How well do first-principles methods describe K3B3O4(OH)4·2H2O (Cmc21)?

### Volume
| source | value | notes |
|---|---|---|
| DFT-r2SCAN | 9.94 Å³/atom | calculated |
| lab | 10.34 Å³/atom | 296 K, diffraction |